We ran MACE-MPA-0 (machine-learned potential) on AlO₃Ru (space group Pm3̄m, No. 221) and found that its mean atomic volume is 12 A^3/atom.

We ran WC on NiP₂Si (space group R3m, No. 160) and found that its theoretical electronic band gap is 0.0 eV.

We ran HSE06 on CaF2 (space group Fm-3m) (+1% uniaxial strain along [111]) and found that its theoretical electronic band gap is 9.3 eV. In the lab, unstrained CaF2 (fluorite, Fm-3m) shows a band gap of 12.0 eV.

We ran r2SCAN on F₃KPt (space group Pm3̄m, No. 221) (remark: doubtful) and found that its mean atomic volume is 16 A^3/atom.

When HfTiZr4Sn4 (space group P4/m) is calculated with HISS, the theoretical electronic band gap is 0.0 eV.

We ran PBEsol on BaO₃Sb (space group C2/m, No. 12) (uniaxial [001] strain of +2.25%) and found that its mean atomic volume is 15 A^3/atom.

When Pt₂Sn₃ (space group P2₁/m, No. 11) is calculated with MS-PBEl (remark: doubtful: it includes the strain energy of another functional's geometry), the ΔE relative to P63/mmc is 94.28 meV atom⁻¹.

When Nb₅V₂ (space group I4/mmm, No. 139) is calculated with r2SCAN, the mean atomic volume is 17 A^3/atom.

We ran M06-2X on AgK₅O₂Pd (space group P4/mmm, No. 123) (uniaxial [001] strain of -1%) (remark: doubtful) and found that its theoretical smallest valence-to-conduction band gap at the same k-point is 3.322 eV.

When CrNaSe₂ (space group P3̄m1, No. 164) is calculated with PBEsol, the formation enthalpy is -0.8 eV atom⁻¹.

We ran PBEsol+SOC on CrMo₂N₂Nb (space group P4mm, No. 99) (biaxially strained by +2% in the (001) plane) and found that its magnetization M is 0.3 μB per atom.

We ran HSE06 on CaGaSn (space group P6₃/mmc, No. 194) (external pressure of 3 GPa) and found that its theoretical electronic band gap is 0.0 eV.

When BaCrO4 (space group Pnma) is calculated with r2SCANh, the strong-absorption onset (α = 10 μm⁻¹) is 3.866 eV, the optical reflectance for 589 nm light is 13.70 %, the refractive index at 589 nm is 2.175, the imaginary part of the refractive index at 589 nm is 0.000, the refractive index at 193 nm is 1.981 and the imaginary part of the refractive index at 193 nm is 0.972. Measurements on it find a refractive index of 1.96 (hashemite, at 589 nm, orthorhombic).

We ran r2SCAN on Cl₂H₈HgN₄ (space group C2/m, No. 12) and found that its strong-absorption onset (α = 10 μm⁻¹) is 4.666 eV, its optical reflectance for 589 nm light is 9.253 %, its refractive index at 589 nm is 1.874, its imaginary part of the refractive index at 589 nm is 0.000, its refractive index at 193 nm is 1.580 and its imaginary part of the refractive index at 193 nm is 1.117.

We ran r2SCAN on CoPd2PtTe6 (space group R-3) and found that its formation enthalpy is -0.3 eV atom⁻¹.

When ordered Si₀.₅Ge₀.₁₂₅Sn₀.₃₇₅ (space group P3m1, No. 156) (biaxially strained by +1.6% in the (0001) plane) is calculated with WC, the DOS within ~0.2 eV of EF is 0.036 states/eV per atom.

We ran optB88-vdW on C₂₆H₂₆S₂ (space group P1̄, No. 2) (external pressure of 3 GPa) (remark: doubtful) and found that its electron effective mass m* is 2.43 mₑ.

We ran PBEsol on Ca3SO6 (space group R-3) and found that its lowest zone-centre optic mode frequency (negative when imaginary) is 117.3 cm⁻¹, its average electronic part of the relative permittivity is 3.845, its zero-frequency electronic refractive index (directional average) is 1.961 and its optical birefringence (extraordinary minus ordinary) is -0.015.

We ran PBEsol+SOC on Ni₂RuSi₄V₂ (space group P3m1, No. 156) and found that its DOS within ~0.2 eV of EF is 0.755 states/eV per atom, its maximum spin magnetic moment on a single atom is 0.519 μ_B and its maximum magnitude of the site-projected orbital moment is 0.016 μ_B.

We ran evGW0@r2SCAN on Bi₂Ca₅O₂ (space group P4/mmm, No. 123) and found that its theoretical smallest valence-to-conduction band gap at the same k-point is 2.072 eV and its median optical transition energy is 5.330 eV.

When nickel monosilicide (space group Pmmn, No. 59) (shear strain of +3.6% between the [100] and [001] directions) is calculated with r2SCAN, the mean NN distance is 2.333 angstrom, the minimum distance from Ni to its nearest neighbors is 2.333 angstrom and the maximum first-shell bond length around nickel is 2.694 angstrom.

When C₄H₈N₂O₂Se (space group P1̄, No. 2) (biaxially strained by -0.5% in the (010) plane) is calculated with HSE06+D3, the maximum first-shell bond length around selenium is 1.931 angstrom and the out-of-plane strain normal to (010) is 0.787 %.

We ran r2SCAN+D3(BJ) on C₇H₇ClO₄ (space group P1̄, No. 2) (external pressure of 2 GPa) (remark: doubtful: two programs disagree under rVV10) and found that its unit-cell edge length c is 12.66 angstrom and its ΔV/V0 is -10.12 %. When C7H7ClO4 (P-1) is measured, a = 3.729, b = 8.243, c = 13.056 Å (single crystal, 120 K, single-crystal diffraction, on the paper's own axes).

We ran PBEsol on PbMgSn2S4 (space group Cmmm) and found that its Voigt–Reuss–Hill shear modulus is 30.33 GPa, its modulus of elasticity (Hill average) is 78.55 GPa, its Poisson's ratio (Voigt–Reuss–Hill average) is 0.295, its isotropic aggregate VP is 4.363 km/s, its vt (polycrystal) is 2.353 km/s and its Debye temperature from elastic constants is 276.5 K.

When CuGa₂ZnZr₄ (space group R3̄m, No. 166) is calculated with PBEsol, the theoretical electronic band gap is 0.0 eV.

When scheelite-type LuVO4 (space group I41/a) (+1.6% biaxial strain in the (001) plane) is calculated with PET-OMAD-S+D3(BJ) (machine-learned potential), the energy relative to the unstrained structure is 3.669 meV atom⁻¹ and the ⟨σ∥⟩ (tension positive) is 2.961 GPa.

When Co₆PdPt (space group P4/mmm, No. 123) is calculated with r2SCAN-L, the magnetization M is 1.4 μB per atom.

We ran revTPSS on high-pressure clinoenstatite (MgSiO3) (space group C2/c) (+2% biaxial strain in the (100) plane) and found that its optical reflectance for 589 nm light is 6.907 %, its refractive index at 589 nm is 1.713, its imaginary part of the refractive index at 589 nm is 0.000, its refractive index at 193 nm is 1.968 and its imaginary part of the refractive index at 193 nm is 0.152. In the lab, unstrained MgSiO3 (clinoenstatite) shows a refractive index of 1.654 (at 589 nm, single value for biaxial crystal).

When Pt₃Ti₂W (space group P3m1, No. 156) (external pressure of 3 GPa) is calculated with r2SCAN (remark: doubtful: the average over energy may be far from the value at the Fermi level itself, and can even change the other way), the DOS within ~0.2 eV of EF is 0.697 states/eV per atom.

When C₁₂H₁₂CrO₆ (space group R3, No. 146) (external pressure of 1.5 GPa) is calculated with rVV10, the theoretical smallest valence-to-conduction band gap at the same k-point is 3.167 eV.

We ran r2SCAN on Co₅Pd₃ (space group R3m, No. 160) (external pressure of 2.5 GPa) and found that its a-axis lattice constant is 2.616 angstrom, its unit-cell edge length c is 50.34 angstrom, its mass density is 10.25 g/cc, its mean NN distance is 2.525 angstrom, its minimum distance from Co to its nearest neighbors is 2.438 angstrom and its maximum first-shell bond length around cobalt is 2.642 angstrom.

When hexagonal lithium antimonide is calculated with PBEsol, the mean atomic volume is 19 A^3/atom. Experiment gives it a volume of 19.88 Å³/atom (diffraction).